Calculated properties

[r2SCAN meta-GGA] SrFeO₃ (P6₃/mmc, hexagonal): largest site-resolved magnetic moment = 3.54 μ_B, J_s = 0.68 T, unsigned degree of spin polarisation at E_F = 100 %, magnetic energy difference ΔE = E_other − E_FM (lowest-energy other order) = 7 meV per magnetic atom [experiment: SrFeO3 (Pm-3m): saturation moment per atom = 0.7 μB (in a saturating field, 4 K, pulsed-field magnetization along [111]); SrFeO3 (cubic perovskite, Pm-3m): ordered moment = 2.96 μB (single crystal, for Fe, 2 K, single-crystal neutron diffraction)]
[r2SCAN+U] CaNiCo₃O₈ (R3̄m, rhombohedral) (remark: the magnetic order is undecided): largest site-resolved magnetic moment = 1.60 μ_B, J_s = 0.07 T, magnetic energy difference ΔE = E_other − E_FM (lowest-energy other order) = -51 meV per magnetic atom
[r2SCAN+U] Ca₂NiMnO₆ (R3, rhombohedral) (remark: the magnetic order is undecided): largest site-resolved magnetic moment = 2.63 μ_B, J_s = 0.31 T, magnetic energy difference ΔE = E_other − E_FM (lowest-energy other order) = 0.0 meV per magnetic atom
[DFT (PBE)] CaMgNi₆C₂ (Fm3̄m, cubic): largest site-resolved magnetic moment = 0.06 μ_B, J_s = 0.04 T, unsigned degree of spin polarisation at E_F = 34 %, magnetic energy difference ΔE = E_other − E_FM (lowest-energy other order) = 0.0 meV per magnetic atom
[r2SCAN+rVV10] MgNi(CN₂)₂ (Pnnm, orthorhombic): largest site-resolved magnetic moment = 1.56 μ_B, J_s = 0.00 T, magnetic energy difference ΔE = E_other − E_FM (lowest-energy other order) = -4.2 meV per magnetic atom
[r2SCAN+rVV10] NaNiHF₂ (P4/mmm, tetragonal): largest site-resolved magnetic moment = 1.39 μ_B, J_s = 0.00 T, magnetic energy difference ΔE = E_other − E_FM (lowest-energy other order) = -290.7 meV per magnetic atom
[r2SCAN+U] Li₂Ni₃F₁₂ (R3̄, rhombohedral) (remark: the magnetic order is undecided): largest site-resolved magnetic moment = 1.71 μ_B, J_s = 0.14 T, magnetic energy difference ΔE = E_other − E_FM (lowest-energy other order) = 0.0 meV per magnetic atom
[DFT (PBE)] Ca₂NiN₂ (I4/mmm, tetragonal): largest site-resolved magnetic moment = 0.95 μ_B, J_s = 0.00 T, magnetic energy difference ΔE = E_other − E_FM (lowest-energy other order) = -80 meV per magnetic atom
[DFT (PBE)] CrPt₃Zn₂ (P4/mmm, tetragonal): largest site-resolved magnetic moment = 2.53 μ_B, J_s = 0.00 T, unsigned degree of spin polarisation at E_F = 0.0 %, magnetic energy difference ΔE = E_other − E_FM (lowest-energy other order) = -373 meV per magnetic atom
[r2SCAN meta-GGA] Sc2MnAu3 (C2/m): largest site-resolved magnetic moment = 4.19 μ_B, J_s = 0.00 T, unsigned degree of spin polarisation at E_F = 0.0 %, magnetic energy difference ΔE = E_other − E_FM (lowest-energy other order) = -9.8 meV per magnetic atom
[r2SCAN meta-GGA] ZnMn₂N₂ (P6₃/mmc, hexagonal): largest site-resolved magnetic moment = 3.62 μ_B, J_s = 0.00 T, magnetic energy difference ΔE = E_other − E_FM (lowest-energy other order) = -521.1 meV per magnetic atom
[PBE+U] NiVO(PO₄) (C2/c, monoclinic): largest site-resolved magnetic moment = 1.73 μ_B, J_s = 0.52 T, magnetic energy difference ΔE = E_other − E_FM (lowest-energy other order) = 4 meV per magnetic atom